Calculations on Heusler LuCu2In in Fm-3m with r2SCAN+rVV10 yield an atomic volume of 16.9 Å³ per atom. In the lab, it shows a volume of 17.24 Å³/atom (diffraction). Calculations on PbTi2C MAX phase with DFT-r2SCAN yield a bulk elastic modulus of 129 GPa. Calculations on the (221) surface of Ti6PdIn in Pm-3 with DFT-r2SCAN yield a WF of 3.60 eV. Calculations on CdAs2 in I4122, no. 98 with DFT-r2SCAN yield an E_form of -0.15 eV per atom. Measurements on it find a formation enthalpy of -23.4 kJ/mol (emf of a molten-salt cell).